DFT results

- ordered In0.5Ga0.125Al0.375P in I-4m2, no. 119: DFT (PBEsol) atomic volume 22.7 Å³/atom
- LaPdGa2Si in I4mm, no. 107: HSE06 hybrid DFT atomic volume 19.4 Å³/atom
- Ag2PtPd in P4/mmm, no. 123: r2SCAN meta-GGA atomic volume 16.1 Å³/atom
- 3R-TaS2 in R3m, -3% uniaxial strain along [0001]: HSE06+D3(BJ) atomic volume 17.7 Å³/atom; vs measured: unstrained TaS2 (Fmm2): volume = 35.06 Å³/atom (diffraction)